ordered W0.5Mo0.5N (space group P-3m1, #164), +3% (0001) biaxial strain; DFT-PBE; volume 10.6 Å³ per atom
SnSe2 (space group I-42d); PET-OMat-S (machine-learned potential); volume 34.6 Å³ per atom [measured: SnSe2 (P-3m1): volume 25.64 Å³/atom (diffraction)]
CaF2-type CoSi2, pressurized to 10 GPa; DFT (LDA); volume 11.7 Å³ per atom [measured: CoSi2 (Fm-3m) at ambient pressure: volume 12.87 Å³/atom (diffraction)]
BaSrPb2O6 (space group P4/mmm, #123); DFT-PBE; volume 16.2 Å³ per atom
LaTe3 (space group Cmcm, #63), +1% [010] uniaxial strain; PBE+D3(BJ); volume 31.4 Å³ per atom
LiAu2PbSn2 (space group R3m); DFT-r2SCAN; volume 24.1 Å³ per atom
CoCuAl6 (space group P-6m2, #187), pressurized to 2.5 GPa; PET-OMAD-S (machine-learned potential); volume 14.2 Å³ per atom
ZnGeNAs (space group P3m1, #156), pressurized to 7.5 GPa; DFT-PBE; volume 16.0 Å³ per atom
TaVN2 (space group P-6m2); DFT-PBEsol; volume 9.6 Å³ per atom
Rb5Hg3 (space group P3m1, #156); DFT-PBE; volume 63.2 Å³ per atom
Mg3SeTe2 (space group P3m1, #156), +1% (0001) biaxial strain; DFT-PBEsol; volume 31.2 Å³ per atom
NbCd3 (space group Pm-3m); DFT-PBEsol; volume 18.9 Å³ per atom [measured: volume 18.72 Å³/atom (diffraction)]
In4SeS3 (space group Pm); PBE+D3(BJ); volume 24.1 Å³ per atom
Cu2S (space group Pn-3m); DFT-r2SCAN; volume 19.7 Å³ per atom [measured: Cu2S (P43212): volume 15.02 Å³/atom (diffraction)]
ordered Sn0.5Ge0.5O (space group P4/nmm, #129), +0.75% (001) biaxial strain; DFT (LDA); volume 15.1 Å³ per atom
monoclinic LaTaO4, +1.5% [100] uniaxial strain; DFT-PBEsol; volume 13.6 Å³ per atom [measured: unstrained LaTaO4 (P21/c): volume 13.58 Å³/atom (diffraction)]
Ta2Nb2CN3 (space group Cm, #8); DFT-r2SCAN; volume 10.9 Å³ per atom
HgMnTe2 (space group Cm); MACE-MPA-0 (machine-learned potential); volume 35.0 Å³ per atom
PbCdTe2 (space group P3m1, #156); PET-OMAD-S+D3(BJ) (machine-learned potential); volume 38.2 Å³ per atom
TiTaWMo (space group Cmm2, #35); EAM (force field); volume 16.7 Å³ per atom
SmPd2Ga2 (space group I4/mmm, #139), -1.6% [100] uniaxial strain; MACE-MPA-0 (machine-learned potential); volume 19.2 Å³ per atom [measured: unstrained SmPd2Ga2 (I4/mmm): volume 18.52 Å³/atom (298 K, diffraction)]
ordered HgS0.5Se0.5 (space group P-4m2, #115); Stillinger-Weber (force field); volume 26.6 Å³ per atom
Ru2CoAg (space group Pmmm); DFT-PBE; volume 14.2 Å³ per atom
ScBi2FeO6 (space group R3, #146), +2% (0001) biaxial strain; DFT-PBE; volume 14.0 Å³ per atom